DFT results

formula, space group, system, theory, remark, result, observed
AsIn2Sb, Cc, -, DFT-PBE, -, mean atomic volume 33.0 A^3/atom, -
zinc-blende tantalum nitride, -, -, DFT-PBEsol, without LO-TO splitting, highest-frequency Γ mode without LO–TO splitting 429 1/cm, -
L12 Co3Pd, -, -, MACE-MPA-0 (machine-learned potential), -, mean atomic volume 12.2 A^3/atom, -
LiZnVF6, P42nm, -, PBE+U, -, mean atomic volume 11.7 A^3/atom, -
cubic diamond (carbon), -, -0.75% equibiaxial strain in (111), hybrid DFT (HSE06), -, theoretical lowest direct band-gap energy E_dir 6.836 eV, unstrained C (Fd-3m): smallest direct gap 7.3 eV (ultraviolet reflectance with Kramers-Kronig analysis)
Na2ClBr, R-3m, on the lattice of Ag2ClBr, SevenNet-0 (machine-learned potential), -, elastic stiffness coefficient c44 17.71 GPa; Poisson's ratio ν_H in the Hill approximation 0.290; isotropic aggregate V_P 4.154 km/s; aggregate shear-wave velocity V_S 2.257 km/s; Θ_D (elastic) 260.9 K, -
Ti2Pt2GeSi, Pmn21, -0.5% uniaxial strain along [010], DFT (r2SCAN), -, "energy difference ΔE with respect to the unstrained lattice 0.303 meV/atom; σ (uniaxial, tension positive) -1.036 GPa", -
Ba2CaO9Ti3, Cmmm, +1.2% [001]/[100] shear strain, AM05, -, theoretical lowest direct band-gap energy E_dir 1.909 eV, -
NiPdSi2, Pmn21, -, PET-OMat-S (machine-learned potential), -, mean atomic volume 13.6 A^3/atom, -
cristobalite-type boron arsenate, I-4, +1.5% equibiaxial strain in (110), DFT-PBEsol, -, unit cell dimension a 4.535 Å; lattice parameter c 6.915 Å; theoretical density 3.498 g cm⁻³; mean NN distance 1.515 Å; shortest bond length from O to its first coordination sphere 1.476 Å; maximum distance from O to its first-shell neighbors 1.476 Å, "unstrained BAsO4 (I-4): density 3.64 g/cm³; unstrained BAsO4 (tetragonal, I-4): a = 4.459, c = 6.796 Å"
Ba2TiSnO6, P4/mmm, +2.4% uniaxial strain along [001], SevenNet-0 (machine-learned potential), -, mean atomic volume 14.1 A^3/atom, -
GeN2OSi, P21, under uniaxial strain of -1% in the [010] direction, DFT-PBEsol, doubtful, maximum distance from O to its first-shell neighbors 1.779 Å, -